tetragonal BFO [P4mm]
functional: r2SCAN+rVV10
computed band gap: 1.6 eV

NbCu2Al [P4/mmm]
functional: LDA (VWN)+SOC
computed band gap: 0.0 eV

tetragonal Co4In3Ge [P4/mmm], under 10 GPa pressure
functional: HSE06 hybrid DFT
computed band gap: 0.0 eV

tetragonal Ca2Cu2ZnO2S2 [I4/mmm], +3% (100) biaxial strain
functional: WC
computed band gap: 0.9 eV

tetragonal FeCo3Al4 [P4/mmm]
functional: PBEsol+DMFT
computed band gap: 0.0 eV

Be4Zn2Se5Te [P3m1], +1% biaxial strain in the (0001) plane, other dimensions held
functional: PBEsol0
computed band gap: 3.4 eV

Ti4Si2SnPb [P2/m]
functional: DFT (PBEsol)
computed band gap: 0.0 eV

PbTe [P63/mmc], -1% uniaxial strain along [0001]
functional: HSE06 hybrid DFT
computed band gap: 0.3 eV
experiment: unstrained PbTe (Fm-3m): band gap 0.3 eV (298 K)

tetragonal yttrium disilicide
functional: HSEsol
computed band gap: 0.0 eV
experiment: YSi2 (phase not stated): band gap 0 eV (metallic, no gap)

rhombohedral Cu6Sn [R-3m]
functional: LAK
computed band gap: 0.0 eV

In2SbAsS6Se2 [P1]
functional: DFT (PBEsol)
computed band gap: 1.5 eV

trigonal KAg3ZnC6N6 [P312], in the unit cell of KAg3CdC6N6
functional: evGW0@r2SCAN
computed band gap: 5.5 eV

tetragonal CsTlSe [P4/nmm]
functional: M08-HX
computed band gap: 3.5 eV

tetragonal C4H12Cl2CoN20 [P4nc]
functional: HSE06 hybrid DFT
computed band gap: 4.7 eV

magnesium iodide, 2D sheet
functional: DFT (PBEsol)
computed band gap: 3.6 eV

Hf2Co3Ni4 [C2/m]
functional: PBEsol+SOC
computed band gap: 0.0 eV

tetragonal PtZn3 [I4/mmm]
functional: HSE06 hybrid DFT
computed band gap: 0.0 eV

gamma-silicon nitride, -1.5% (111) biaxial strain
functional: HSE06 hybrid DFT
computed band gap: 4.8 eV
experiment: unstrained Si3N4 (cubic spinel, Fd-3m): band gap 4.8 eV (powder, soft X-ray absorption and emission spectroscopy)

triclinic SnAu2H8 [P-1]
functional: HSE06+D3(BJ)
computed band gap: 0.0 eV

1T-platinum(IV) sulfide, shear strain of +6.75% between the [11-20] and [0001] directions
functional: DD-r2SCANH
computed band gap: 1.0 eV
experiment: unstrained PtS2 (P-3m1): band gap 0.95 eV (layer-type structure)

tetragonal digallium pentatelluride [I4/m]
functional: GW (G₀W₀@HSE06)
computed band gap: 1.9 eV
experiment: Ga2Te5 (I4/m): smallest direct gap 1.36 eV (film, optical absorption corrected for scattering)

tetragonal BaIn2O4 [I4/mmm], in the unit cell of SrIn2O4
functional: DSH
computed band gap: 3.3 eV
experiment: unstrained BaIn2O4 (monoclinic, P21/c): band gap 2.8 eV (powder, diffuse reflectance)

rhombohedral niobium gallium carbide [R-3m]
functional: HSE12s
computed band gap: 0.0 eV

hexagonal AlAuB4 [P6/mmm], under 9 GPa pressure
functional: HSE06 hybrid DFT
computed band gap: 0.0 eV

hcp cobalt, parallel (FM) spin order
functional: HSE06 hybrid DFT
computed band gap: 0.0 eV
experiment: Co (P63/mmc): band gap 0 eV (a metal, no gap)

triclinic NaC9H7O7 [P-1], under uniaxial strain of -1.5% in the [001] direction
functional: DD-r2SCANH
computed band gap: 6.2 eV

alpha-Y2Si2O7 [P-1], -1% uniaxial strain along [001]
functional: r2SCAN meta-GGA
computed band gap: 5.5 eV

tetragonal PbSiAs2 [I-42d], in the unit cell of CdSiAs2
functional: AM05
computed band gap: 0.0 eV

orthorhombic Ta3Cr5 [Cmmm], +3% [010] uniaxial strain, lateral dimensions fixed
functional: DFT (PBEsol)
computed band gap: 0.0 eV

tetragonal PdPtSi2 [P4mm], under uniaxial strain of -0.5% in the [100] direction
functional: HSE03
computed band gap: 0.0 eV

MgV2O2F8 [C2/m], +2% biaxial strain in the (001) plane, other dimensions held
functional: CAM-B3LYP
computed band gap: 8.9 eV

tetragonal CsRbNiH4 [I-4m2]
functional: PBEsol+DMFT
computed band gap: 1.4 eV